DFT results

[r2SCAN+rVV10] SnMoSe4 in P-3m1, trigonal, on the lattice of SnMoS4: theoretical band gap = 0.00 eV
[DFT-PBEsol] MoAl in Cmmm, +4.5% uniaxial strain along [100] (remark: without LO-TO splitting): highest zone-center phonon = 355 cm-1
[DFT-PBEsol] ordered In0.6Ga0.4Sb in R3m, rhombohedral, -2% biaxial strain in the (0001) plane: lattice constant a = 4.409 Å, lattice constant c = 55.81 Å, density = 5.793 g/cm³, mean distance to the nearest neighbour = 2.698 Å, shortest distance from Sb to its first shell of neighbours = 2.644 Å, longest distance from Sb to its first shell of neighbours = 2.815 Å
[DFT (LDA)] VSe in P63mc, hexagonal: density of states within about 0.2 eV of the Fermi level = 0.736 states/eV per atom, mean Fermi velocity = 2.609 10⁵ m/s, spin polarisation near the Fermi level = 80.90 %, largest spin moment on one atom = 2.902 μB
[DFT (r2SCAN)] Sr2AlTaO6 in P4/mmm, tetragonal, +0.5% biaxial strain in the (001) plane (remark: doubtful): hole mass (harmonic mean over directions) = 1.388 m_e
[SevenNet-l3i5 (machine-learned potential)] WFe2B3 in C2/m (remark: without LO-TO splitting): highest zone-center phonon = 723 cm-1
[DFT-PBEsol] Cd2SSe in P-4m2, +2% uniaxial strain along [100]: volume = 26.3 Å³/atom
[MACE-MPA-0 (machine-learned potential)] InGa2AlO6 in Cm, +2% uniaxial strain along [001], other dimensions held: energy relative to the unstrained cell = 4.002 meV/atom, uniaxial stress, positive in tension = 5.526 GPa
[r2SCAN+rVV10] ZrSn2S3Se3 in Cm, monoclinic: lattice constant a = 19.57 Å, lattice constant b = 3.741 Å, lattice constant c = 6.115 Å, density = 4.910 g/cm³, mean distance to the nearest neighbour = 2.604 Å, β of the conventional cell = 91.17 °
[PET-OMAD-S (machine-learned potential)] LiCl in P63/mmc: volume = 16.2 Å³/atom [measured: LiCl (Fm-3m): volume 17.00 Å³/atom (diffraction)]
[DFT-PBEsol] Y2O2Te in I4/mmm: volume = 18.6 Å³/atom
[DFT-PBEsol] ordered RuGe0.25Si0.75 in R3, rhombohedral, +2% biaxial strain in the (0001) plane, other dimensions held (remark: without LO-TO splitting): highest zone-center phonon = 412 cm-1
[DFT (LDA)] TiVS2Se2 in P3m1, trigonal (remark: doubtful: it includes the strain energy of another functional's geometry): formation energy = -1.00 eV/atom
[DFT-PBE] MgCd2O3 in P-3m1, trigonal: volume = 12.3 Å³/atom
[MACE-MPA-0 (machine-learned potential)] CuSnO2 in P4/nmm, tetragonal: elastic constant C44 = 8.67 GPa
[revTPSS] GaAlNAs in P-6m2, hexagonal (remark: doubtful): density of states within about 0.2 eV of the Fermi level = 0.037 states/eV per atom